Simulation summary

DFT-HSE06 predicts that Ba4LaMn3O12 [R-3m] has a maximum absolute local magnetic moment on Mn (atomic-sphere integration) of 2.59 Bohr magnetons.
DFT-r2SCAN predicts that Ca2Zn5Sn [Cmcm] has a width of the photon-energy range with hyperbolic dispersion of 0.00 eV and a ⟨ε2^inter⟩ (800–2500 nm) of 42.
DFT-r2SCAN gives Ta2Rh9Zn [P4/mmm] a color coordinate L* of 82, an a* coordinate in CIELAB color space of 2, a b* value of 2 and a CIELAB chroma C* of 2.
DFT-r2SCAN predicts that KSmP2S6 [P21] has an energy separation ΔE to the next valence band of 0.00 eV.
DFT-r2SCAN gives ScNiAl5 [P4/mmm] a nearest-neighbour bond length d(Ni–Al) of 2.45 Å, a closest Al–Al contact distance of 2.64 Å and a nearest-neighbour bond length d(Sc–Al) of 2.87 Å.
r2SCAN+rVV10 shifted to the HSE06 gap predicts that Na2AgBi [Cmcm] has an index of refraction for a-polarized light (589 nm) of 4.01, a refractive index for 589 nm light polarised parallel to the b-axis of 4.96 and a refractive index nc at 589 nm of 3.68.
DFT-r2SCAN predicts that Cs2PbZnO4 [I-4] has a principal EFG component Vzz at the O site of 12.6 ×10²¹ V/m², a η of the EFG at O of 0.20, an abs(CQ) for O of 7.82 MHz and a highest O NQR frequency of 2.33 MHz.
r2SCAN shifted to the HSE06 gap gives ScSnTaO6 [P42nm] a photon energy hν at the 1 per micron onset of direct absorption of 5.05 eV, a calculated E_onset − Eg of 0.83 eV, a photon energy hν at the 10 per micron onset of direct absorption of 5.70 eV, a direct absorption coefficient at 589 nm of 0.00 per μm and a photovoltaic efficiency limit of a 0.5 μm film from direct optical transitions of 0.0 %.
DFT-r2SCAN gives Hf3Ni8Cu [R3m] a principal EFG component Vzz at the Cu site of -0.04 ×10²¹ V/m², a η of the EFG at Cu of 0.00, an abs(CQ) for Cu of 0.214 MHz and a highest Cu NQR frequency of 0.107 MHz.
r2SCAN+rVV10 predicts that Fr3InP2 [Ibam] has a ΔEf of -0.46 eV/atom.
DFT-r2SCAN predicts that Ni6Sb2P [P-62m] has a number of 3p electrons per phosphorus atom in filled states of 3.8 and an occupied P 3p band center relative to the Fermi level of -6.35 eV.
DFT-HSE06 gives Sr5In2As6 [Pbam] a calculated min. direct gap of 0.75 eV and a calculated SOC-corrected band gap of 0.74 eV.
DFT-r2SCAN predicts that MgPd12Ag3 [P4/mmm] has a reflectivity (450 nm) of 60 %, a reflectivity (550 nm) of 63 %, a reflectivity (633 nm) of 65 % and a reflectivity (650 nm) of 66 %.
r2SCAN shifted to the HSE06 gap + SOC gives WMoSe2S2 [P3m1] a n⊥c (λ = 589 nm) of 4.80 and a refractive index nc at 589 nm of 3.30.
r2SCAN+rVV10 predicts that Rb4PaU3S12 [Im-3m] has an average Bader charge of Rb of 0.85 e, an average Bader charge of Pa of 2.33 e, an average Bader charge of U of 2.17 e and an average Bader charge of S of -1.02 e.
DFT-r2SCAN gives Mg8AgAu2 [Immm] a single-crystal elastic constant C11 of 103 GPa, a single-crystal elastic constant C12 of 45.8 GPa, a single-crystal elastic constant C13 of 45.4 GPa, a single-crystal elastic constant C22 of 65.2 GPa, a single-crystal elastic constant C23 of 64.0 GPa and a single-crystal elastic constant C33 of 66.5 GPa.
DFT-r2SCAN gives YPd4Sn3 [Pm] a volume-normalised absorption cross-section of a small spherical particle in water over 400–700 nm of 21 μm²/μm³ and a volume-normalised absorption cross-section of a small spherical particle in water over 700–1350 nm of 4.5 μm²/μm³.
r2SCAN shifted to the HSE06 gap predicts that Na2ZnRhF7 [Imma] has a long-wavelength index of refraction of 1.53, a clamped-ion dielectric permittivity ε(∞) of 2.35, a refractive index at 589 nm of 1.55, a zero-frequency electronic birefringence Δn(0) of 0.037, a birefringence Δn at 589 nm of 0.042 and a νd of 49.
r2SCAN+rVV10 shifted to the HSE06 gap gives Tl2InGaSe4 [I-4] a long-wavelength index of refraction of 2.79, a clamped-ion dielectric permittivity ε(∞) of 7.80, a refractive index at 589 nm of 3.17, a zero-frequency electronic birefringence Δn(0) of 0.396, a birefringence Δn at 589 nm of 0.531 and a photon energy hν at the 1 per micron onset of direct absorption of 2.60 eV.
DFT-HSE06 predicts that BiPCl [C2/m] has a calculated min. direct gap of 1.23 eV, a calculated SOC-corrected band gap of 0.33 eV and a calculated smallest same-k valence-to-conduction gap with SOC of 1.11 eV.
DFT-r2SCAN gives La4W3N10 [I4/mmm] a volume of 13.4 Å^3/atom.
DFT-r2SCAN predicts that magnesium orthogermanate [Imma] has a G-modulus of 83.6 GPa, an E of 214 GPa, a negative ratio of transverse to axial strain of 0.28, a density ρ of 4.26 g/cm3, a bulk modulus under hydrostatic loading of 163 GPa and an A^U of 0.95. Experimentally, Mg2GeO4 (Pnma) has a bulk modulus of 120 GPa (Brillouin spectroscopy). Experimentally, Mg2GeO4 (olivine, Pnma) has a density of 4.04 g/cm³. Experimentally, Mg2GeO4 (spinel, Fd-3m) has a shear modulus of 110 GPa (single crystal, 298 K).
DFT-r2SCAN gives Ni2Ir [I4/mmm] a color coordinate L* of 86, an a* coordinate in CIELAB color space of 3, a b* value of 1 and a CIELAB chroma C* of 3.
DFT-HSE06 predicts that Cs2NiRh2Se4 [Fmmm] has a maximum absolute local magnetic moment on Rh (atomic-sphere integration) of 0.71 Bohr magnetons.
r2SCAN+rVV10 predicts that C3H10BaNO9P3 [P-1] has a single-crystal elastic constant C45 of -3.1 GPa, a single-crystal elastic constant C46 of -2.3 GPa and a single-crystal elastic constant C56 of 1.6 GPa.
r2SCAN+U+rVV10 shifted to the HSE06 gap gives AgMn5Br12 [C2/m] a long-wavelength index of refraction of 2.51, a clamped-ion dielectric permittivity ε(∞) of 6.29, a refractive index at 589 nm of 1.82, a zero-frequency electronic birefringence Δn(0) of 0.735, a birefringence Δn at 589 nm of 0.282 and a photon energy hν at the 1 per micron onset of direct absorption of 0.81 eV.
DFT-r2SCAN gives Sc4Rh2Pt3 [C2/m] an ε2^inter(0.5 eV) of 84, an ε2^inter(0.75 eV) of 59, an ε2^inter(1 eV) of 38, an ε2^inter(1.25 eV) of 24, an ε2^inter(1.5 eV) of 20 and an ε2^inter(2 eV) of 16.
DFT-r2SCAN gives Rb2AgBrF3 [Amm2] a ΔEf of -2.03 eV/atom.
r2SCAN+rVV10 gives C4H10Al3FNO13P3 [P-1] a number of 2p electrons per fluorine atom in filled states of 5.7 and a centre of gravity of the occupied F 2p states with respect to the top of the valence band of -3.86 eV.
DFT-r2SCAN predicts that Sr3Sn2O7 [I4/mmm] has an electron effective mass of 0.35 m_0.
r2SCAN+rVV10 predicts that Rb2AuGaCl6 [P1] has an average QTAIM atomic volume of Rb of 29.0 Å3, an average QTAIM atomic volume of Au of 32.3 Å3, an average QTAIM atomic volume of Ga of 10.8 Å3 and an average QTAIM atomic volume of Cl of 32.7 Å3.
DFT-r2SCAN gives Ca2Pt2Zn [C2/c] a calculated SOC-corrected band gap of 0.00 eV.